Calculated properties

Compound	Symmetry	Case	Functional	Remark	Result	experiment
PtPdGeSi	P21/m	+0.5% biaxial strain in the (001) plane	PET-OMat-S (machine-learned potential)	-	mean atomic volume 16 A^3/atom	-
HfSnO4	Cmmm, #65	uniaxially strained by +3% along [100]	PET-MAD-S 1.6 (machine-learned potential)	-	strain energy per atom 11.26 meV/atom; axial stress under uniaxial loading (tensile positive) 9.558 GPa	-
ordered Ga0.8Al0.2P	I-4m2, #119	-	PBE	without LO-TO splitting	ω_max(Γ) 445 1/cm	-
YIn2N3	Immm	+1.6% biaxial strain in the (001) plane	GW (G0W0@PBE)	-	calculated E_g^dir 0.757 eV	-
ordered W0.5Mo0.5Te2	P-6m2, #187	uniaxially strained by +0.8% along [1-100]	rVV10	-	calculated E_g^dir 0.809 eV	-
Ag2SnMn3O8	Cmc21	-	PBE+U	-	lattice parameter a 5.950 Å; b 11.40 Å; unit cell dimension c 10.27 Å	-
Zr5C2O3	R-3m	-	PBEsol	-	formation enthalpy -1.9 eV atom⁻¹	-
CuBr-IV	-	-	PBE+D3(BJ)	doubtful	total (electronic + ionic) dielectric constant 11	CuBr (zincblende, F-43m): static permittivity = 8 (298 K)
ordered KCl0.5Br0.5	R-3m, #166	+0.5% (0001) biaxial strain	r²SCAN	-	strain energy per atom 0.069 meV/atom; mean in-plane normal stress in the tension-positive convention 0.120 GPa	-
CoPd3Ge2Si2	P4mm, #99	-	PET-OMat-S (machine-learned potential)	-	compression modulus 146 GPa	-
LaYAl2O6	I-42m, #121	+1.6% (001) biaxial strain	HSE06@PBE	-	calculated E_gap 5.6 eV	-
ScAl2GaO6	R3, #146	-	SCAN	-	calculated E_gap 5.2 eV	-
Al4PAs2Sb	Pmm2, #25	[001] axis strained by +1%, remaining dimensions unchanged	PBEsol	-	strain energy per atom 0.710 meV/atom; axial stress under uniaxial loading (tensile positive) 1.012 GPa	-
RhNiCu	I4mm, #107	-	PBE	-	mean atomic volume 13 A^3/atom	-
KCuO2	Cmcm	-	r2SCAN0	-	calculated E_gap 4.0 eV	-
ordered Hf0.75Zr0.25Se2	-	two-dimensional crystal, +1.5% uniaxial strain along the shortest lattice vector	HSE03	-	electron affinity (EA) 4.9 eV	-
LiInPCl	R3m, #160	-	LDA	doubtful: it includes the strain energy of another functional's geometry	formation enthalpy -0.8 eV atom⁻¹	-
TaNbO5	Cm, #8	-	PBEsol	-	calculated E_g^dir 2.964 eV	-
Mo	Im-3m	-	PBEsol	-	mean atomic volume 15 A^3/atom	volume = 15.57 Å³/atom (diffraction)
Ag2MnSnS4	I-42m, #121	+2% (001) biaxial strain	revPBE	doubtful	average DOS within approximately ±0.2 eV of the Fermi level 0.065 states/eV per atom; near-E_F spin polarization 18.90 %	-
ordered WS1.75Se0.25	P3m1, #156	+2.4% (0001) biaxial strain	PBE+D3(BJ)	doubtful	average ε_∞ 12.18	-
ordered Zr0.5Ti0.5O2	I-4m2, #119	-	MACE-MPA-0+D3(BJ) (machine-learned potential)	-	mean atomic volume 13 A^3/atom	-
TiMoN2	P63/mmc, #194	+1% (0001) biaxial strain	revPBE	-	average DOS within approximately ±0.2 eV of the Fermi level 0.611 states/eV per atom	-
InGa3Te2Se2	P3m1, #156	-	PBEsol+D3(BJ)	doubtful: it includes the strain energy of another functional's geometry	formation enthalpy -0.3 eV atom⁻¹	-
CsCl-type ZnLa	Pm-3m, #221	-	r²SCAN	-	mean atomic volume 26 A^3/atom	volume = 26.37 Å³/atom (diffraction)
NbSnS4	P-6m2, #187	-	rVV10	-	average DOS within approximately ±0.2 eV of the Fermi level 0.681 states/eV per atom	-
SrCaTa2O6	Amm2	-	rev-vdW-DF2	-	average DOS within approximately ±0.2 eV of the Fermi level 0.251 states/eV per atom	-
ordered W0.75Mo0.25O3	P4, #75	-	r²SCAN	-	formation enthalpy -2.2 eV atom⁻¹	-
ordered GaP0.5Sb0.5	P3m1, #156	-	WC	-	mean atomic volume 25 A^3/atom	-
PdN6H12O4	C2/m	+2.4% biaxial strain in the (001) plane	r2SCAN+rVV10	-	lattice parameter a 10.55 Å; b 7.155 Å; unit cell dimension c 5.865 Å; density 2.189 g/cm³; mean nearest-neighbour (NN) spacing 1.120 Å; distance from hydrogen to the closest atom in its first coordination shell 1.017 Å	-
Ba3TaTi2O9	P4/mmm, #123	uniaxially strained by -1.5% along [110]	PBE	-	mean ε_trans 0.413 %	-
ordered Hf0.5Zr0.5O2	I-4m2, #119	-	PBEsol	-	total (electronic + ionic) dielectric constant 14	Hf0.5Zr0.5O2 (alloy, Pca21): static permittivity = 36 (10 nm film, 1 kHz, zero bias, oxygen-rich (10 s ozone dose), ferroelectric, small-signal capacitance)